Computed values

formula; symmetry; system; method; remark; result; measured
Ni3MnO4; R-3m; -; r²SCAN+U; -; mean atomic volume 9.6 Å^3/atom; -
KH2Cl3; Pmmn; -; hybrid DFT (HSE06); -; calculated band gap 7.09 eV; -
KCu2NbS4; P2; -; r²SCAN+rVV10; -; static dielectric constant 6.5; -
BiCl3; P6_3/mmc; -; r²SCAN+rVV10; -; magnetic moment per atom 0.00 μ_B/atom; -
Li17Sr6Rh6; Fm-3m; -; DFT (r2SCAN); -; magnetic moment per atom 0.00 μ_B/atom; -
TlRa2TaO6; Fm-3m; -; DFT (r2SCAN); -; "electron density-of-states effective mass 0.72 m_e; effective electron mass mn* in the direction of lowest mass 0.35 m_e; electron effective mass in the heaviest direction 0.35 m_e; energy of the next band above the CBM at the same k-point, relative to the CBM 2.24 eV; valence-band DOS effective mass 8.80 m_e; lowest hole effective mass in any crystal direction 0.87 m_e"; -
CsNbWO6; Imma; -; hybrid DFT (HSE06); -; "calculated minimum direct energy gap 4.41 eV; calculated E_gap with SO coupling 4.03 eV; volumetric mass density 6.02 g cm⁻³; E_hull (compound itself excluded from the hull) -20 meV per atom"; CsNbWO6 (alloy, Fd-3m): band gap 3.5 eV (diffuse reflectance)
double perovskite La2MgGeO6; -; -; DFT (r2SCAN); -; "volumetric mass density 6.66 g cm⁻³; E_hull (compound itself excluded from the hull) -22 meV per atom; crystal binding energy relative to isolated atoms 6.17 eV/atom"; -
Mg6Al6As8S15; P2/m; gap: HSE06, wavelength: 589, thickness: 500; an independent-particle absorption spectrum (r²SCAN+rVV10, shifted to HSE06's gap); -; "calculated offset of the absorption edge above Eg 0.01 eV; refractive index at 589 nm 2.73; refractive-index anisotropy at 589 nm 0.397"; -
SrCu4Sn2; I4/mcm; -; DFT (r2SCAN); -; magnetic moment per atom 0.00 μ_B/atom; -
KTlF2; R-3m; -; hybrid DFT (HSE06); -; calculated minimum direct energy gap 4.64 eV; -
Rb2LuInF6; Fm-3m; -; r²SCAN+rVV10; -; calculated band gap 3.68 eV; -
CsTh2Te6; Amm2; -; r²SCAN+rVV10, from the optical spectrum; -; free-carrier plasma frequency ωp 3.69 eV; -
HfZrBCl2; P3m1; -; r²SCAN+rVV10, from the optical spectrum; -; free-carrier plasma frequency ωp 3.90 eV; -
Be2TiO4; P2_12_12; -; r²SCAN, for one domain at 0 K; -; abs(d33) 0.0 pC/N; -
alpha-NaSbS2; -; -; DFT (r2SCAN); -; static dielectric constant 24.1; -
LiMo2Te4F; P6_3/mmc; -; hybrid DFT (HSE06); -; calculated band gap 1.50 eV; -
BaNdO(BO3); Amm2; -; hybrid DFT (HSE06); 4f levels left out; calculated band gap 4.84 eV; -
Hg(SeCN)2; P2_1/c; -; r²SCAN+D4; -; "electron density-of-states effective mass 2.53 m_e; minimum energy separation to the next conduction band for states near the CBM 0.00 eV; effective electron mass mn* in the direction of lowest mass 0.70 m_e; electron effective mass in the heaviest direction 7.31 m_e; energy of the next band above the CBM at the same k-point, relative to the CBM 0.00 eV; valence-band DOS effective mass 2.90 m_e"; -
ZrV2O6Br2; P-3m1; -; DFT (r2SCAN); -; formation energy from the elements -2.49 eV/atom; -
Sr3Pb; I-42m; -; r²SCAN+rVV10; -; mean atomic volume 43.1 Å^3/atom; -
CsGaPb2; P4/mmm; -; r²SCAN+rVV10; -; formation energy from the elements -0.15 eV/atom; -
BaRh2Ge2; I4/mmm; -; DFT (PBE); -; magnetic moment per atom 0.00 μ_B/atom; -
TlHg2InTe4; I-42m; -; r²SCAN+rVV10; -; magnetic moment per atom 0.00 μ_B/atom; -